First-principles data

formula  space group  case  theory  remark  volume per atom [Å³/atom]  measured
MgRhSi2  P21/m, No. 11  -  GGA-PBEsol  -  15.9  -
Sc4GeSe3  Cmmm  -  HISS  -  20.4  -
HfTiO4  Cmmm, No. 65  -  BEEF-vdW  -  11.8  -
ZnAl2GeO6  P-6m2, No. 187  -  MACE-MPA-0 (machine-learned potential)  -  11.0  -
MgLa2HfO6  R-3, No. 148  -  SevenNet-l3i5 (machine-learned potential)  -  13.3  -
Ni3Zn  I4/mmm  -  MS1  -  10.9  -
In2PAs  R-3m, No. 166  -  GFN1-xTB (tight binding)  -  28.1  -
FeCo3Ru4Ni6  Pm, No. 6  -  HSE06  doubtful: the cell isn't fully relaxed  12.5  -
SrNiO3  P63mc, No. 186  -2.25% (11-20) biaxial strain  HSE06  -  11.7  -
TiSSe  I212121, No. 24  -  GGA-PBEsol  -  25.5  -
BaCa3Zn2N2As2  Pm, No. 6  -  HSE06  -  21.5  -
U2CoS5  C2/c, No. 15  +1.5% (001) biaxial strain  HSE06  -  20.1  -
CTe2  Cmce, No. 64  P = 0.5 GPa  LDA  -  26.3  -
LaCuO3  Pm-3m, No. 221  -  PET-OMat-S (machine-learned potential)  -  11.6  LaCuO3 (P4/mmm): volume 11.59 Å³/atom (diffraction)
SbNO  I212121, No. 24  -3% strain applied along the [001] axis  r²SCAN  -  19.8  -
RuAg2O2F4  C2/m, No. 12  -2% (010) biaxial strain  PET-OMat-S (machine-learned potential)  doubtful: it relaxed to a cell whose proportions differ from the given one's by over 8%  18.2  -
Ag2Sb2SeS5  Cm  -  r²SCAN  -  25.0  -
Ba4SO3  P-43m, No. 215  -  MACE-MPA-0 (machine-learned potential)  -  30.3  -
GeSiC  Ima2, No. 46  -  LDA  -  13.2  -
Rb2SnPo2  Ibam, No. 72  -  r²SCAN  -  48.9  -
SrCu2GeSb2  P-3m1, No. 164  -1% (0001) biaxial strain  r2SCAN+SOC  -  22.6  -
MnFe2In3  Cmmm  -  PET-OMat-S (machine-learned potential)  -  17.1  -
Ag2In  C2/m, No. 12  -  GGA-PBEsol  -  18.5  -
KAuS2O8  P-1  -  MACE-MPA-0 (machine-learned potential)  -  16.1  KAuS2O8 (C2/c): volume 13.87 Å³/atom (diffraction)
Sr4RhAg3  R-3m, No. 166  -  PET-MAD-S 1.6 (machine-learned potential)  -  27.5  -
SnZnSSe  Pmmn, No. 59  -  GGA-PBEsol  -  21.3  -
InTaO4  Cmcm, No. 63  -1.6% (001) biaxial strain  GGA-PBEsol  -  14.5  unstrained InTaO4 (P2/c): volume 11.98 Å³/atom (diffraction)
CoPt12Ni3  P4/mmm  -  GGA-PBEsol  -  14.0  -
Ba3As2Sb  P-62m  -3.6% biaxial strain in the (10-10) plane  PET-OMat-S (machine-learned potential)  -  38.0  -
Ba6MgAu  I4/mmm  -  HSE06  -  51.6  -
Cd2TaN3  C2/m  -  HSE06  -  12.5  -
LiNbO3-type ZnGeO3  R3c  at 4.5 GPa  rigid-ion Morse (force field)  -  9.3  -